Q: What does DFT-r2SCAN give for CrNbO3 (R-3c, #167)?
A: The unit-cell parameter a is 5.326 Å, the cell length c is 14.18 Å, the density is 5.515 g/cm^3 and the average nearest-neighbor distance is 2.037 Å.

Q: What does DFT-r2SCAN give for ZnGaF5 (Immm, #71)?
A: The unit-cell parameter a is 3.701 Å, the unit-cell parameter b is 6.261 Å, the cell length c is 7.550 Å, the density is 4.367 g/cm^3 and the average nearest-neighbor distance is 1.878 Å.

Q: What does DFT-r2SCAN give for W2MoCo3 (Pmm2, #25) (at 6 GPa)?
A: The unit-cell parameter a is 2.655 Å, the unit-cell parameter b is 3.512 Å, the cell length c is 8.181 Å, the density is 13.94 g/cm^3, the average nearest-neighbor distance is 2.527 Å and the d_min(Mo–first shell) is 2.582 Å.

Task: estimate the DFT-PBEsol result for LaMnSi (P4/nmm, #129).
Answer: unit-cell parameter a 3.987 Å, cell length c 7.452 Å, density 6.223 g/cm^3 and average nearest-neighbor distance 2.599 Å
In the lab, LaMnSi (P4/nmm) shows a = 4.181 Å.

Task: estimate the DFT-r2SCAN result for La4NiPt3Sn2 (Cm, #8) ((010) biaxial strain, ε = +2%).
Answer: unit-cell parameter a 8.795 Å, unit-cell parameter b 7.538 Å, cell length c 7.865 Å, density 9.531 g/cm^3, average nearest-neighbor distance 2.857 Å and d_min(Sn–first shell) 2.733 Å

Task: estimate the r²SCAN+rVV10 result for CTe2 (P42/mnm, #136) (at 3 GPa).
Answer: unit-cell parameter a 5.411 Å, cell length c 5.825 Å, density 5.204 g/cm^3, average nearest-neighbor distance 1.896 Å and average distance from the Te site to its first coordination shell 1.896 Å

Task: estimate the DFT-r2SCAN result for Zr2Pd2InP (I-42d, #122).
Answer: unit-cell parameter a 6.171 Å, cell length c 12.51 Å, density 7.545 g/cm^3, average nearest-neighbor distance 2.646 Å, d_min(Pd–first shell) 2.613 Å and longest Pd–neighbour distance in the first coordination sphere 2.760 Å

Task: estimate the DFT-r2SCAN result for CsCl-type LaSb (Pm-3m, #221).
Answer: unit-cell parameter a 3.972 Å, density 6.907 g/cm^3, average nearest-neighbor distance 3.440 Å and shortest interatomic distance involving La 3.440 Å

Task: estimate the HSE06+D3 result for cyclohexasulfur (S).
Answer: unit-cell parameter a 10.92 Å, cell length c 4.538 Å, density 2.044 g/cm^3, average nearest-neighbor distance 2.044 Å, d_min(S–first shell) 2.044 Å and longest S–neighbour distance in the first coordination sphere 2.044 Å
In the lab, it shows a = 10.818, c = 4.28 Å (rhombohedral S6, hexagonal axes) and a density of 2.14 g/cm³ (epsilon rhombohedral (S6 rings)).

Task: estimate the DFT-PBEsol result for Pu3Al (P4mm, #99).
Answer: unit-cell parameter a 4.561 Å, density 16.13 g/cm^3 and average nearest-neighbor distance 2.626 Å
As measured, Pu3Al (SrPb3 type, P4/mmm) has a density of 13.45 g/cm³ (X-ray diffraction).

Task: estimate the DFT-r2SCAN result for TiRu4Al3 (P4/mmm, #123).
Answer: unit-cell parameter a 6.003 Å, cell length c 3.014 Å, density 8.152 g/cm^3 and average nearest-neighbor distance 2.593 Å

Task: estimate the DFT-r2SCAN result for ZrVW (Imma, #74) (under uniaxial strain of -1.2% in the [001] direction).
Answer: unit-cell parameter a 5.305 Å, unit-cell parameter b 5.354 Å, cell length c 7.369 Å, density 10.35 g/cm^3, average nearest-neighbor distance 2.779 Å and d_min(V–first shell) 2.635 Å

Task: estimate the DFT-r2SCAN result for HfMnC (P-62m, #189) ((0001) biaxial strain, ε = -2.4%).
Answer: unit-cell parameter a 5.961 Å, cell length c 3.123 Å, density 12.72 g/cm^3, average nearest-neighbor distance 2.254 Å, d_min(Mn–first shell) 2.122 Å and longest Mn–neighbour distance in the first coordination sphere 2.623 Å

Task: estimate the PBE+U result for Mn2CuF6 (P42/mnm).
Answer: unit-cell parameter a 4.844 Å and cell length c 9.951 Å

Task: estimate the DFT-r2SCAN result for PbSe2 (Pbcn, #60).
Answer: unit-cell parameter a 5.352 Å, unit-cell parameter b 8.456 Å, cell length c 8.271 Å, density 6.479 g/cm^3 and average nearest-neighbor distance 2.620 Å

Task: estimate the DFT-r2SCAN result for Ga7AlP4As4 (R3m, #160).
Answer: unit-cell parameter a 3.931 Å, cell length c 77.05 Å, density 4.535 g/cm^3 and average nearest-neighbor distance 2.387 Å

Task: estimate the DFT-r2SCAN result for ZrMoSi (Pnma, #62).
Answer: unit-cell parameter a 6.993 Å, unit-cell parameter b 3.520 Å, cell length c 8.219 Å, density 7.068 g/cm^3, average nearest-neighbor distance 2.598 Å and shortest interatomic distance involving Mo 2.523 Å

Q: What does r²SCAN+D3(BJ) give for SnAu2H8 (P-1, #2) (under uniaxial strain of -0.8% in the [100] direction)?
A: The unit-cell parameter a is 4.552 Å, the unit-cell parameter b is 4.966 Å, the cell length c is 6.116 Å, the density is 7.090 g/cm^3, the average nearest-neighbor distance is 1.733 Å and the d_min(Au–first shell) is 1.700 Å.

Task: estimate the HSE06+D3 result for CO2 (R-3c, #167) (at 1 GPa).
Answer: unit-cell parameter a 9.734 Å, cell length c 12.02 Å, density 1.779 g/cm^3, average nearest-neighbor distance 1.161 Å, d_min(O–first shell) 1.161 Å and longest O–neighbour distance in the first coordination sphere 1.161 Å
When CO2 (solid, Pa-3) at ambient pressure is measured, the density is 1.565 g/cm³ (193 K).

Task: estimate the DFT-HSE06 result for Cs2PbTe2 (Ibam) (+2.4% biaxial strain in the (001) plane).
Answer: unit-cell parameter a 8.663 Å, unit-cell parameter b 16.00 Å, cell length c 7.738 Å, density 4.509 g/cm^3, average nearest-neighbor distance 3.488 Å and d_min(Te–first shell) 3.165 Å

Task: estimate the DFT-r2SCAN result for Zn3Hg3S4Te2 (P3m1).
Answer: unit-cell parameter a 4.118 Å, cell length c 20.91 Å, density 6.388 g/cm^3 and average nearest-neighbor distance 2.491 Å

Task: estimate the rVV10 result for C6H15Cl3CuN2O (Pna21, #33) (at 1.5 GPa).
Answer: unit-cell parameter a 15.71 Å, unit-cell parameter b 7.299 Å, cell length c 8.817 Å, density 1.978 g/cm^3, average nearest-neighbor distance 1.239 Å and d_min(O–first shell) 0.996 Å
When C6H15Cl3CuN2O (Pna21) is measured, a = 15.847, b = 7.682, c = 8.976 Å (93 K, diffraction, on the paper's own axes).

Q: What does DFT-PBEsol give for MnFe6Co (P4/mmm, #123)?
A: The unit-cell parameter a is 3.939 Å, the cell length c is 5.585 Å, the density is 8.602 g/cm^3, the average nearest-neighbor distance is 2.412 Å, the d_min(Co–first shell) is 2.419 Å and the longest Co–neighbour distance in the first coordination sphere is 2.419 Å.

Task: estimate the DFT-r2SCAN result for Pb4Cd2Se5Te (P-3m1, #164).
Answer: unit-cell parameter a 4.297 Å, cell length c 21.05 Å, density 7.776 g/cm^3 and average nearest-neighbor distance 3.013 Å